DFT results

HSE06 predicts that Cu4CdHgBr8 (Amm2) has a calculated energy band gap of 1.60 eV.

r²SCAN predicts that TiNbAlC (P-3m1, trigonal) has a calculated energy band gap of 0.00 eV.

PBEsol+DMFT predicts that Ti4C2AsSe (P-6m2) has a calculated energy band gap of 0.00 eV.

Experimentally, unstrained Sr3V2O8 (R-3m) has a band gap of 3.45 eV (powder, 295 K, UV-visible diffuse reflectance). HSE06 gives strontium orthovanadate (Sr3V2O8) (C2, monoclinic) ((001) in-plane biaxial strain of +0.8%) a calculated energy band gap of 5.23 eV.

HSE06 predicts that Hg6Zn4Se2TeS7 (Pm, monoclinic) has a calculated energy band gap of 0.16 eV.

In experiments on unstrained SrBi2O6 (P-31m), the optical gap is 2.0 eV (diffuse reflectance). MS1 gives SrBi2O6 (P-31m, trigonal) ([11-20] axis strained by +3%, remaining dimensions unchanged) a calculated energy band gap of 1.34 eV.

LDA predicts that Au2Ag3 (I4/mmm, tetragonal) has a calculated energy band gap of 0.00 eV.

In experiments on CuInSe2 (phase not stated), the band gap is 1.04 eV (bulk). HSE06 gives copper indium diselenide (CuInSe2) (Cmmm, orthorhombic) (P2/m ordered phase, 67% dissimilar pairs) a calculated energy band gap of 0.00 eV.

HSE12s gives Fe4Co4SiGe3 (Cc, monoclinic) a calculated energy band gap of 0.00 eV.

M08-HX gives C7H8S (P2_1, monoclinic) a calculated energy band gap of 6.70 eV.

HISS predicts that Co3PtNi4 (Cm, monoclinic) has a calculated energy band gap of 0.00 eV.

In experiments on Ta2O5 (phase not stated), the band gap is 3.85 eV (crystalline). GW (G0W0 from r²SCAN) gives B-Ta2O5 (C2/c) a calculated energy band gap of 4.71 eV.

HSE12s predicts that Cd2ZnS2Te (P3m1) has a calculated energy band gap of 0.57 eV.

HSEsol predicts that chromium(II) sulfide (CrS) (P6_3/mmc, hexagonal) (remark: not the ground state) has a calculated energy band gap of 0.00 eV.

r²SCAN gives Rb2BaZn2S4 (P-1) a calculated energy band gap of 2.47 eV.

Experimentally, unstrained Ta (Im-3m) has a band gap of 0 eV (a metal, no gap). HSE06 gives tantalum (Ta) (Im-3m, cubic) (under +1.12% shear between [001] and [110]) a calculated energy band gap of 0.00 eV.

HSE06 predicts that ordered RbI1.5Br0.5 (C2/m, monoclinic) has a calculated energy band gap of 2.80 eV.

Experiment gives MgNb2O6 (Pbcn) an optical gap of 4.2 eV (single crystal, 15 K, optical absorption edge). GW (G0W0 from r²SCAN) gives magnesium niobate (MgNb2O6) (P-31m, trigonal) a calculated energy band gap of 4.89 eV.

optPBE-vdW gives PtNiCuAl (Pmmm) a calculated energy band gap of 0.00 eV.

HISS gives CuGa2Te4 (Fmm2, orthorhombic) a calculated energy band gap of 0.00 eV.

MS0 gives Zr2FeSi2 (C2/m, monoclinic) ([001] axis strained by -1.5%, remaining dimensions unchanged) a calculated energy band gap of 0.00 eV.

r²SCAN gives PbGe3Te4 (R3m) (at 2 GPa) a calculated energy band gap of 0.64 eV.

HSE06 predicts that HfZrTi2As2 (Cmcm, orthorhombic) has a calculated energy band gap of 0.00 eV.

HSE06 gives MnBPb (P2_1/m, monoclinic) (up-up-down-down spin configuration) a calculated energy band gap of 0.00 eV.

SOGGA predicts that Lu2SbBi (R-3m, rhombohedral) has a calculated energy band gap of 0.00 eV.

mTASK gives Sc2PdRh (P4/mmm, tetragonal) (in the Sc2NiPd lattice) a calculated energy band gap of 0.00 eV.

HSE06 predicts that Mn4NiC2As (P-6m2) (+1.6% biaxial strain in the (11-20) plane, other dimensions held) has a calculated energy band gap of 0.00 eV.

LDA predicts that AgBi2F8 (C2/m, monoclinic) (at 20 gigapascals) has a calculated energy band gap of 0.00 eV.

Measurements on TaPt (phase not stated) find a band gap of 0 eV (a metal, no gap). PBEsol predicts that TaPt (Pmma, orthorhombic) has a calculated energy band gap of 0.00 eV.

HSEsol predicts that RbTaBr6 (R-3m, rhombohedral) (in the RbTaCl6 lattice) has a calculated energy band gap of 2.41 eV.

LDA predicts that CaFe2B2 (I4/mmm, tetragonal) has a calculated energy band gap of 0.00 eV.

DD-PBE0 gives C2F4 (P21/c) (at 2 GPa) a calculated energy band gap of 9.70 eV.